Simulation summary

With PBE, we obtain for CaP₂Pd₂ (space group I4/mmm, no. 139) (+2% biaxial strain parallel to (001)) an electronic DOS in a window of about ±0.2 eV centered on the Fermi energy of 0.348 states/eV per atom. With LDA, we obtain for CCr₂Fe₂ (space group P4/mmm, no. 123) (ε_[001] = +1%, uniaxial) (remark: doubtful: the average over energy may be far from the value at the Fermi level itself, and can even change the other way) an electronic DOS in a window of about ±0.2 eV centered on the Fermi energy of 0.897 states/eV per atom. Calculations on 1T-MoTe₂ with rev-vdW-DF2 yield an electronic DOS in a window of about ±0.2 eV centered on the Fermi energy of 0.383 states/eV per atom, a ⟨vF⟩ of 3.292 10⁵ m/s and a ΔE relative to P21/m of 158.6 meV per atom. Calculations on PtSeS (space group P3m1) (-1.5% biaxial strain in the (0001) plane) with rev-vdW-DF2 yield an electronic DOS in a window of about ±0.2 eV centered on the Fermi energy of 0.086 states/eV per atom, a strain-induced change in total energy of 4.634 meV per atom and a mean biaxial stress (tension positive) of -2.601 GPa. Calculations on Ge₂SrZn₂ (space group I4/mmm, no. 139) with PBEsol yield an electronic DOS in a window of about ±0.2 eV centered on the Fermi energy of 0.228 states/eV per atom. With optB88-vdW, we obtain for ordered Hf₀.₂Ti₀.₈N (space group Immm, no. 71) (external pressure of 4 GPa) an electronic DOS in a window of about ±0.2 eV centered on the Fermi energy of 0.419 states/eV per atom. Calculations on FePt (space group Pm-3m, no. 221) (same cell size and shape as FeCo) with PBEsol yield an electronic DOS in a window of about ±0.2 eV centered on the Fermi energy of 1.314 states/eV per atom, a ⟨vF⟩ of 4.132 10⁵ m/s, a spin polarisation near the Fermi level of -34.39 %, a C11 of 338.6 GPa, a C12 of 579.6 GPa and a C44 of 262.3 GPa. Calculations on InSn₃ (space group Fm-3m, no. 225) (ε_[111] = -0.8%, uniaxial) with r2SCAN yield an electronic DOS in a window of about ±0.2 eV centered on the Fermi energy of 0.570 states/eV per atom, a strain-induced change in total energy of 0.303 meV per atom and a σ (uniaxial, tension positive) of -0.011 GPa. With WC, we obtain for bcc Fe (space group Im-3m) (+4.5% biaxial strain in the (111) plane) an electronic DOS in a window of about ±0.2 eV centered on the Fermi energy of 0.908 states/eV per atom, a ⟨vF⟩ of 4.076 10⁵ m/s, a spin polarisation near the Fermi level of 40.58 % and a largest local spin magnetic moment μ_spin of 2.212 Bohr magnetons. Experimentally, unstrained Fe (Im-3m) has an ordered moment of 2.2 μB (for Fe, neutron scattering). Calculations on Pb2FeTaO6 (space group P4/mmm) with AM05 (remark: not the ground state) yield an electronic DOS in a window of about ±0.2 eV centered on the Fermi energy of 0.290 states/eV per atom, a spin polarisation near the Fermi level of -44.66 % and a largest local spin magnetic moment μ_spin of 3.119 Bohr magnetons. Experimentally, Pb2FeTaO6 (alloy, R3m) has an ordered moment of 3.08 μB (for Fe, 10 K, neutron powder diffraction). Calculations on C₄V₃Zr (space group R-3m, no. 166) (same cell size and shape as ZrNb₃C₄) with r2SCAN yield an electronic DOS in a window of about ±0.2 eV centered on the Fermi energy of 0.628 states/eV per atom. Calculations on CoFeMn₂ (space group F-43m, no. 216) (-1% biaxial strain parallel to (111)) with PBE yield an electronic DOS in a window of about ±0.2 eV centered on the Fermi energy of 1.040 states/eV per atom, a ⟨vF⟩ of 1.851 10⁵ m/s, a spin polarisation near the Fermi level of 65.13 %, a largest local spin magnetic moment μ_spin of 2.549 Bohr magnetons, a strain-induced change in total energy of 3.066 meV per atom and a mean biaxial stress (tension positive) of -4.287 GPa.